LiSbTe<sub>2</sub> [R-3m] by PBEsol (remark: without LO-TO splitting) -> highest phonon wavenumber at q = 0 (without LO–TO splitting) 215 1/cm
Al<sub>2</sub>GaN<sub>3</sub> [I-4m2] by PET-MAD-S 1.6 (machine-learned potential) -> direction-averaged lattice contribution to the thermal conductivity at room temperature 129.5 W/m·K, κ<sub>L</sub> perpendicular to c at room temperature 149.9 W/m·K, orientation-averaged phonon thermal conductivity at room temperature for isotopically pure material 135.9 W/m·K
Sc2InN3 [I4/mmm], +1.5% biaxial strain in the (001) plane, other dimensions held by PET-OMat-S (machine-learned potential) -> energy relative to the unstrained structure 6.948 meV/atom, direction-averaged in-plane stress σ<sub>ip</sub> (positive for tension) 5.913 GPa
CSTi<sub>2</sub> MAX phase, ε<sub>biax</sub> = +2% in the (0001) plane by PBEsol -> D(E) averaged from about 0.2 eV below to about 0.2 eV above E<sub>F</sub> 0.267 states/eV per atom, energy relative to the unstrained structure 11.69 meV/atom, direction-averaged in-plane stress σ<sub>ip</sub> (positive for tension) 7.391 GPa
ditantalum silicide [I4/mcm], (110) in-plane biaxial strain of +3%, no out-of-plane cell relaxation by PBEsol -> D(E) averaged from about 0.2 eV below to about 0.2 eV above E<sub>F</sub> 0.578 states/eV per atom, Drude plasma energy ħω_p averaged over directions 3.379 eV, directionally averaged resistivity–mean free path product 16.83 10⁻¹⁶ Ω m², energy relative to the unstrained structure 43.82 meV/atom, direction-averaged in-plane stress σ<sub>ip</sub> (positive for tension) 13.71 GPa
L12 AlZr<sub>3</sub>, pressure: 8 GPa by r2SCAN -> electron-phonon coupling strength λ 0.428, electron MFP at room temperature 4.937 nm
fcc platinum, pressure: 2.5 GPa by PBEsol -> average volume per atom 14.9 Å3/atom; vs experiment: Pt (Fm-3m) at ambient pressure: volume 15.08 Å³/atom (diffraction)
AlGaP<sub>2</sub> [P-4m2] by PBEsol -> transverse elastic wave velocity in the polycrystal 3.893 km s⁻¹, Debye temperature derived from elastic moduli 472.3 K
GeSiSn<sub>2</sub> [P-4m2] by PBEsol -> C<sub>44</sub> 41.04 GPa, Poisson's ratio (Voigt–Reuss–Hill average) 0.254, Vickers hardness (empirical model) 4.965 GPa, longitudinal sound velocity v<sub>l</sub> (polycrystalline) 4.444 km s⁻¹, transverse elastic wave velocity in the polycrystal 2.552 km s⁻¹, Debye temperature derived from elastic moduli 278.6 K
Ga<sub>2</sub>Y [P6/mmm], pressure: 2 GPa by r2SCAN -> average volume per atom 20.3 Å3/atom; vs experiment: Ga2Y (P6/mmm) at ambient pressure: volume 21.05 Å³/atom (diffraction)
L12 InPt<sub>3</sub>, ε<sub>biax</sub> = -1.5% in the (001) plane by MACE-MPA-0 (machine-learned potential) -> average volume per atom 16.5 Å3/atom; vs experiment: unstrained InPt3 (Pm-3m): volume 15.86 Å³/atom (diffraction)
cubic BAs [F-43m], +1% biaxial strain in the (001) plane by LDA (VWN) -> orientationally averaged effective hole mass (harmonic average) 0.226 m_0
SnTiY [P4/nmm] by r2SCAN (remark: doubtful: the average over energy may be far from the value at the Fermi level itself, and can even change the other way) -> D(E) averaged from about 0.2 eV below to about 0.2 eV above E<sub>F</sub> 0.956 states/eV per atom
calcium metagermanate [R-3c] by SCAN -> calculated bandgap 3.36 eV
In3AlN4 [R-3m] by rev-vdW-DF2 -> average volume per atom 11.9 Å3/atom
wurtzite cadmium sulphide [P6<sub>3</sub>mc], ε<sub>biax</sub> = +1.5% in the (0001) plane by MS2 -> average volume per atom 25.8 Å3/atom; vs experiment: unstrained CdS (P63mc): volume 25.12 Å³/atom (diffraction)